With PBEsol, we obtain for FeCoMnNi (Pmmm) (+2% uniaxial strain parallel to [100]) a volume per atom of 10 Å³/atom.
With MACE-MPA-0 (machine-learned potential), we obtain for Pb2ZrTiO6 (I4mm) a volume per atom of 14 Å³/atom.
With PBEsol, we obtain for TiGaP (P-62m) a volume per atom of 15 Å³/atom.
Measurements on unstrained Y2Mn2O7 (Fd-3m) find a volume of 11.03 Å³/atom (diffraction). Calculations on pyrochlore Y2Mn2O7 ((110)-plane biaxial strain: +2%) with PBEsol yield a volume per atom of 11 Å³/atom.
With PBEsol, we obtain for MnFeCo3Ni3 (R-3m) a volume per atom of 11 Å³/atom.
Calculations on CsKMoF6 (F-43m) with LDA yield a volume per atom of 17 Å³/atom.
Calculations on GeSiN2O (Cm) with PBEsol yield a volume per atom of 13 Å³/atom.
Measurements on AuSb2 (Fm-3m) find a volume of 24.57 Å³/atom (diffraction). With CHGNet 0.3.0 (machine-learned potential), we obtain for AuSb2 (Fm-3m) a volume per atom of 26 Å³/atom.
Calculations on Au7Ag (Pmmm) (-0.75% uniaxial strain parallel to [001]) with PBE+D3(BJ)+SOC yield a volume per atom of 17 Å³/atom.
Measurements on VNi3 (I4/mmm) at ambient pressure find a volume of 11.31 Å³/atom (diffraction). With MACE-MPA-0 (machine-learned potential), we obtain for D022 VNi3 (1.5 GPa) a volume per atom of 11 Å³/atom.
Calculations on CsBiF4 (R-3m) with PET-OMAD-S (machine-learned potential) yield a volume per atom of 20 Å³/atom.
With PET-OMat-S (machine-learned potential), we obtain for Cs2InSbBr6 (Fm-3m) (-2% biaxial strain in the (111) plane) a volume per atom of 42 Å³/atom.
With MACE-MPA-0 (machine-learned potential), we obtain for RhCo (P3m1) (P3m1 order with 12% unlike pairs) a volume per atom of 13 Å³/atom.
Calculations on Al3P2As (I-4m2) with PET-MAD-S 1.6 (machine-learned potential) yield a volume per atom of 21 Å³/atom.
When TiO2 (P21/c) is measured, the volume is 8.68 Å³/atom (diffraction). Calculations on baddeleyite-type TiO2 with PBE yield a volume per atom of 10 Å³/atom.
With rev-vdW-DF2, we obtain for InB3N2P2 (Cm) a volume per atom of 11 Å³/atom.
Experiment gives unstrained BaI2 (Pnma) a volume of 42.18 Å³/atom (diffraction). Calculations on orthorhombic BaI2 ((001)-plane biaxial strain: +4.5%) with MACE-MPA-0 (machine-learned potential) yield a volume per atom of 47 Å³/atom.
With r²SCAN, we obtain for Ge5Si (Imm2) ((001)-plane biaxial strain: +1.5%) a volume per atom of 23 Å³/atom.
When LiCl (Fm-3m) is measured, the volume is 17.00 Å³/atom (diffraction). Calculations on B1 LiCl with r²SCAN yield a volume per atom of 17 Å³/atom.
Calculations on NbSi4C5 (I-4m2) with GFN1-xTB (tight binding) yield a volume per atom of 12 Å³/atom.
In the lab, unstrained KAsO2 (Pbcm) shows a volume of 18.03 Å³/atom (diffraction). Calculations on KAsO2 (Pbcm) ((100)-plane biaxial strain: +1%) with PW91 yield a volume per atom of 20 Å³/atom.
As measured, Ga2O3 (C2/m) at ambient pressure has a volume of 10.44 Å³/atom (273 K, diffraction). Calculations on Ga2O3 (Ia-3) (at 10 GPa) with GFN1-xTB (tight binding) yield a volume per atom of 10 Å³/atom.
With PBEsol, we obtain for BaCd2S3 (Cmmm) (1 GPa) a volume per atom of 26 Å³/atom.
Experimentally, RuAl (Pm-3m) has a volume of 13.39 Å³/atom (diffraction). With PET-MAD-S 1.6 (machine-learned potential), we obtain for B2 RuAl (Pm-3m) a volume per atom of 13 Å³/atom.
Experimentally, Ge (Fd-3m) has a volume of 22.63 Å³/atom (diffraction). With GFN1-xTB (tight binding), we obtain for Ge (Cmcm) a volume per atom of 26 Å³/atom.
Experimentally, unstrained GeSe (Pnma) has a volume of 22.91 Å³/atom (diffraction). With rev-vdW-DF2, we obtain for alpha-GeSe (Pnma) ((100)-plane biaxial strain: -1%) a volume per atom of 23 Å³/atom.
Measurements on Li2RhGa (F-43m) find a volume of 13.72 Å³/atom (diffraction). Calculations on Li2RhGa (F-43m) with rSCAN yield a volume per atom of 13 Å³/atom.
Calculations on Ta2NbBiO10 (Pm) with PBE yield a volume per atom of 15 Å³/atom.
With PBEsol, we obtain for Ga3PAsSb (Imm2) (-1.2% uniaxial strain parallel to [001]) a volume per atom of 23 Å³/atom.
Calculations on Ni4Hg3Si3 (Pm) with PBEsol yield a volume per atom of 15 Å³/atom.
With MACE-MPA-0 (machine-learned potential), we obtain for ScIn2YN4 (C2/m) a volume per atom of 13 Å³/atom.
Calculations on BaFeCoAs2 (I-4m2) ((001)-plane biaxial strain: -2%) with PBE yield a volume per atom of 19 Å³/atom.